{"compound": "InGa₃N₄", "space_group": "R3m", "system": "under +2.25% shear between [11̄00] and [112̄0]", "method": "PBEsol0", "computed band gap [eV]": 2.44, "expt.": "In0.25Ga0.75N (alloy, wurtzite, P63mc): band gap 2.71 eV (film, spectroscopic ellipsometry)"}